DFT-r2SCAN run on rhombohedral CsIO3 (cesium iodate) (R3m, rhombohedral) finished: lowest optical-branch frequency at the BZ center (negative for an imaginary mode) = 80.72 cm⁻¹, directionally averaged lattice thermal conductivity κL at 300 K = 1.127 W m⁻¹ K⁻¹, κL (⊥ c, 300 K) = 1.175 W m⁻¹ K⁻¹, lattice thermal conductivity κL along c at 300 K = 1.033 W m⁻¹ K⁻¹, directionally averaged lattice thermal conductivity at 300 K without isotope scattering = 1.130 W m⁻¹ K⁻¹
DFT-HSE06 run on rhombohedral ordered Hg0.4Zn0.6Se (R3m, rhombohedral) finished: computed minimum vertical band gap = 0.692 eV
TASK run on orthorhombic Hf2Pb2CGe3 (Pmm2, orthorhombic) finished: density of electronic states g(E) within roughly 0.2 eV on either side of the Fermi level = 0.453 states/eV per atom
DFT-PBEsol run on tetragonal Ag2CdGeS4 (I-42m, tetragonal) finished: E_form = -0.3 eV per atom
DFT-r2SCAN run on orthorhombic Sr2Ag (Pnnm, orthorhombic) (remark: without LO-TO splitting) finished: highest-frequency Γ mode without LO–TO splitting = 124 cm⁻¹
DFT (LDA) run on Li2HfBr6 (P-31m) finished: bulk modulus B = 23 GPa
PET-OMAD-S (machine-learned potential) run on cubic Ba3MgO (Pm-3m, cubic) finished: bulk modulus B = 28 GPa
DFT-HSE06 run on trigonal Ba2CN2F2 (P-3m1, trigonal), with the lattice vectors of Sr2CN2F2 finished: computed E_gap = 5.2 eV
RS-DDH run on monoclinic ordered Mg0.5Zn0.25Cd0.25Te (Pm, monoclinic) finished: computed E_gap = 2.6 eV
HSE12s run on TiMoSi4C6 (Pmm2) finished: density of electronic states g(E) within roughly 0.4 eV on either side of the Fermi level = 0.156 states/eV per atom
DFT-PBEsol run on rhombohedral GaRhF6 (R-3, rhombohedral) finished: C33 = 118.2 GPa, C44 = 66.13 GPa, νH = 0.178, isotropic aggregate VP = 4.487 km/s, polycrystalline shear wave velocity = 2.807 km/s, Debye temperature ΘD from the average sound velocity = 405.5 K
DFT-r2SCAN run on Zn2HfSnO6 (P21/c) finished: mean electronic dielectric constant ε∞ = 4.464, direction-averaged n(0) = 2.113
DFT-r2SCAN run on monoclinic RhInO4 (P2_1/c, monoclinic) finished: E_form = -1.1 eV per atom
DFT-PBEsol run on SrLaAsS (R3m), +3.6% shear strain between [11-20] and [0001] finished: computed minimum vertical band gap = 0.815 eV
PET-MAD-S 1.6 (machine-learned potential) run on rhombohedral lanthanum aluminate (R-3c, rhombohedral) finished: atomic volume = 11 Å³/atom; vs measured: volume 10.85 Å³/atom (diffraction)
EAM (force field) run on tetragonal Pt2AgAu5 (I4/mmm, tetragonal), uniaxial strain ε = -2% along [110] finished: energy relative to the unstrained structure = 1.169 meV per atom, tension-positive uniaxial stress = -1.136 GPa
r2SCAN+D3(BJ) run on orthorhombic CsMgAgTe2 (Cmme, orthorhombic) (remark: doubtful) finished: hole effective mass (harmonic mean over directions) = 0.730 m_e
rev-vdW-DF2 run on hexagonal Zr4GeC2S (P-6m2, hexagonal) finished: computed E_gap = 0.0 eV
DFT-HSE06 run on rhombohedral Rb4PbP2 (R-3m, rhombohedral) finished: density of electronic states g(E) within roughly 0.2 eV on either side of the Fermi level = 0.870 states/eV per atom, isotropic shear modulus μ (Hill approximation) = 5.94 GPa, modulus of elasticity (Hill average) = 15.09 GPa, C11 = 21.31 GPa, C12 = 8.27 GPa, C13 = 5.30 GPa
DFT-r2SCAN run on orthorhombic Rh5Sn (Cmmm, orthorhombic) finished: atomic volume = 15 Å³/atom
DFT-r2SCAN run on orthorhombic IrAgCu2 (Pmm2, orthorhombic) finished: E_form = 0.3 eV per atom
MACE-MPA-0 (machine-learned potential) run on tetragonal Sc3Cu2Zn (P4/mmm, tetragonal), uniaxial strain ε = -0.5% along [110] finished: energy relative to the unstrained structure = 0.153 meV per atom, tension-positive uniaxial stress = -0.558 GPa
DFT-PBEsol run on orthorhombic LaMnSi2 (Cmcm, orthorhombic) finished: E_form = -0.6 eV per atom
DFT-HSE06 run on tetragonal LuScV2O8 (I-4, tetragonal) finished: E_form = -3.0 eV per atom